DFT results

Compound  Symmetry  Case  measured  Method  Remark  Result
LaPtAuZn2  P4/nmm, no. 129  -  -  PET-MAD-S 1.6 (machine-learned potential)  doubtful: it relaxed to a cell whose proportions differ from the given one's by over 8%  atomic volume 19.8 Å³/atom
Sr2Co3O5  Cmmm, no. 65  -  -  DFT-PBEsol  -  net magnetization 0.42 μB per atom
B2Al2NP3  P3m1  +1% uniaxial strain along [11-20]  -  DFT (r2SCAN)  -  atomic volume 13.6 Å³/atom
Mn4Fe3Ni  P-4m2, no. 115  -  -  DFT-PBEsol  doubtful  atomic volume 10.5 Å³/atom
ZnCuMo2O8  P-1, no. 2  -  -  PBEsol+DMFT  -  calculated VBM–CBM gap 2.09 eV
MnAu2  I4/mmm, no. 139  -  ordered moment 3 μB (CaC2 type, for Mn)  hybrid DFT (HSE06)  -  C13 102.1 GPa; C33 177.2 GPa; C44 55.34 GPa; largest local spin magnetic moment μ_spin 4.440 μ_B; polycrystalline Poisson's ratio ν (Hill average) 0.396
KGaSe2  I-42d  on the lattice of KInSe2  -  hybrid DFT (HSE06)  -  calculated min. direct gap 2.432 eV; orientationally averaged effective hole mass (harmonic average) 0.753 m0
ZrMo2S8  C2/m  -  -  PBEsol+DMFT  -  long-time d-shell moment in the paramagnet (maximum over sites) 0.027 μ_B; maximum instantaneous local moment of a d shell 1.737 μ_B; quasiparticle mass renormalization 1.040
C4H9NO2Se  P-1, no. 2  in the C4H9NO2S lattice  -  HSE06+D3  -  calculated min. direct gap 5.299 eV
ordered GaSb0.5As0.5  P1, no. 1  Cm configuration, 58% heteroatomic pairs  -  DFT-PBEsol  -  total-energy difference E − E(ordered P3m1) -5.763 meV/atom
ScHfNO2  I212121, no. 24  +2% biaxial strain parallel to (001)  -  mBEEF  -  orientationally averaged effective hole mass (harmonic average) 0.967 m0
LaNaSeSO8  P3m1, no. 156  -  -  DFT (r2SCAN)  -  E_form -1.97 eV per atom
delafossite AgAlO2  R-3m, no. 166  uniaxial strain ∥ [1-100]: -1.6%  unstrained AgAlO2 (3-layer polytype, R-3m): a = 2.89, c = 18.27 Å (powder)  hybrid DFT (HSE06)  -  unit cell dimension a 2.858 Å; unit cell dimension c 18.36 Å; density ρ 6.337 g/cm3; average nearest-neighbor distance 1.950 Å; d_min(Al–first shell) 1.899 Å; longest Al–X distance (X = first-shell neighbor) 1.923 Å
ZrSn2  P6422, no. 181  -  -  DFT (r2SCAN)  -  atomic volume 22.8 Å³/atom
ordered Hf2.5Zr0.5N  C2, no. 5  -  -  DFT (r2SCAN)  -  N-site bond length averaged over the 6 nearest neighbours 2.236 Å
BaGe4O9  P321  +1.6% biaxial strain in the (11-20) plane, other dimensions held  -  r2SCAN+rVV10  -  strain-induced change in total energy 4.889 meV/atom; average of the two in-plane principal stresses (tension taken as positive) 3.613 GPa